Compound	Space group	Theory	Atomic volume [Å3/atom]	experimental value
barium silicide	P6/mmm	PBEsol	24.3	volume = 26.87 Å³/atom (diffraction)